MoW2 [P-3m1, No. 164] by DFT-PBEsol => density of states within about 0.2 eV of the Fermi level 0.502 states/eV per atom, mean Fermi velocity 7.803 10⁵ m/s, Drude plasma energy (mean over directions) 7.928 eV, Drude plasma energy (in the basal plane) 7.904 eV, Drude plasma energy (along c) 7.976 eV, resistivity times mean free path, ρλ (mean over directions) 7.382 10⁻¹⁶ Ω m²
GaB2P3 [P3m1] by PET-OMAD-S (machine-learned potential) => bulk modulus 123 GPa
antifluorite diberyllium boride by PET-OMAD-S (machine-learned potential) => bulk modulus 138 GPa [lab value: bulk modulus = 124 GPa (298 K, adiabatic)]
cubic barium difluoride, +2.4% uniaxial strain along [001], other dimensions held by DFT-PBEsol => mean distance to the nearest neighbour 2.690 Å, shortest distance from F to its first shell of neighbours 2.690 Å, longest distance from F to its first shell of neighbours 2.690 Å
LiBGeO4 [I-4, No. 82], +1.6% biaxial strain in the (001) plane, other dimensions held by r²SCAN+rVV10 (remark: doubtful) => hole mass (harmonic mean over directions) 4.502 m_e
rutile tin(IV) oxide [P4_2/mnm, No. 136] by DFT-PBEsol => elastic constant C44 88.24 GPa, Poisson's ratio (Hill average) 0.301 [lab value: C44 = 103.1 GPa (cassiterite (rutile structure), 298 K), Poisson's ratio = 0.29 (single crystal, Voigt-Reuss-Hill average of ultrasonic elastic constants)]
rock-salt cadmium monosulfide by revPBE+D3(BJ) => formation energy -0.74 eV/atom [lab value: CdS (ZnS type): formation enthalpy = -162 kJ/mol, or -0.84 eV/atom]
ZrWN [P3m1, No. 156] by PET-OMat-S (machine-learned potential) => formation energy -0.67 eV/atom
Cu2O [Pn-3m] by GW (G0W0@PBE) => calculated smallest direct gap 1.325 eV [lab value: band gap = 2.06 eV (cuprite)]
platinum dialuminide [P-3m1, No. 164] by DFT-r2SCAN => volume 15.3 Å³/atom [lab value: PtAl2 (Fm-3m): volume = 17.20 Å³/atom (diffraction)]
Ir2P [Fm-3m] by MACE-MPA-0 (machine-learned potential) => formation energy -0.41 eV/atom
α-germanium(II) telluride, -1.6% biaxial strain in the (0001) plane by SCAN => volume 25.9 Å³/atom [lab value: unstrained GeTe (Fm-3m): volume = 26.81 Å³/atom (diffraction)]
ceria (CeO2) [Fm-3m] by MS2 => volume 13.2 Å³/atom [lab value: volume = 13.20 Å³/atom (diffraction)]
Pt2Al3 [P-3m1, No. 164], at 5 GPa by MEAM (force field) => volume 15.8 Å³/atom
MgZnSe2 [R-3m], -1.2% uniaxial strain along [0001] by DFT-PBEsol => shear modulus (Hill average) 34.72 GPa, Young's modulus (Hill average) 90.22 GPa, elastic constant C11 123.8 GPa, elastic constant C12 53.96 GPa, elastic constant C13 45.93 GPa
antifluorite dimagnesium silicide by DFT-PBEsol => volume 21.1 Å³/atom [lab value: volume = 21.22 Å³/atom (diffraction)]
indium monoantimonide-I by DFT-PBEsol => lattice constant a 6.522 Å, density 5.665 g/cm³, mean distance to the nearest neighbour 2.824 Å, mean distance from In to its 4 nearest neighbours 2.824 Å [lab value: a = 6.48 Å (300 K), density = 5.77 g/cm³ (300 K)]
1T-stannic sulfide, -1% biaxial strain in the (0001) plane by PBE+D3(BJ) => strain normal to the (0001) plane 0.889 %
MgSiSe3 [R-3] by DFT-PBEsol => elastic constant C33 107.1 GPa, elastic constant C44 26.56 GPa, Poisson's ratio (Hill average) 0.296, longitudinal speed of sound in a polycrystal 4.900 km/s, transverse speed of sound in a polycrystal 2.636 km/s, elastic Debye temperature 317.6 K
Sc4SeS3 [Pm-3m] by DFT-PBEsol => formation energy -1.92 eV/atom
niobium dicarbide [P6/mmm, No. 191] by DFT-r2SCAN => volume 9.1 Å³/atom
hexagonal trilithium phosphide [P6_3/mmc, No. 194], +2% biaxial strain in the (11-20) plane by DFT-PBEsol => calculated band gap 0.57 eV
InAlP2 [P3m1], -1.5% biaxial strain in the (0001) plane by SCAN => volume 22.3 Å³/atom
HfZr3N4 [P4/mmm, No. 123] by PET-OMat-S (machine-learned potential) => shear modulus (Hill average) 130.0 GPa, Young's modulus (Hill average) 330.5 GPa, elastic constant C11 405.4 GPa, elastic constant C12 200.9 GPa, elastic constant C13 113.2 GPa, elastic constant C33 496.3 GPa
CoAl4 [I4/m, No. 87] by PBE+D2 => density of states within about 0.2 eV of the Fermi level 0.469 states/eV per atom
defect chalcopyrite HgAl2S4 by DFT (LDA) => calculated band gap 2.05 eV
zinc-blende GaAs [F-43m] by DFT-PBE => volume 24.0 Å³/atom [lab value: volume = 22.59 Å³/atom (diffraction)]
alpha-aluminium by DFT-PBEsol => density of states within about 0.2 eV of the Fermi level 0.384 states/eV per atom, mean Fermi velocity 14.90 10⁵ m/s, Drude plasma energy (mean over directions) 12.34 eV, resistivity times mean free path, ρλ (mean over directions) 5.166 10⁻¹⁶ Ω m² [lab value: plasma energy = 14.98 eV, product of resistivity and mean free path = 7.6 10⁻¹⁶ Ω m² (single crystal, by Fuchs' model, residual resistivity against thickness)]
AlB2-type ScB2 [P6/mmm], +0.8% biaxial strain in the (10-10) plane by DFT-PBE => density of states within about 0.2 eV of the Fermi level 0.315 states/eV per atom, mean Fermi velocity 5.913 10⁵ m/s, energy relative to the unstrained cell 1.979 meV/atom, mean in-plane stress, positive in tension 3.774 GPa
hcp elemental magnesium [P6_3/mmc, No. 194] by MEAM (force field) => volume 23.2 Å³/atom [lab value: volume = 23.24 Å³/atom (diffraction)]
CoNi3Si8 [Pm-3m] by PET-OMAD-S (machine-learned potential) => volume 12.8 Å³/atom
rock-salt ZrN [Fm-3m], -1.5% biaxial strain in the (001) plane by WC => calculated band gap 0.00 eV [lab value: unstrained ZrN (NaCl type, Fm-3m): band gap = 0 eV (a metal, no gap)]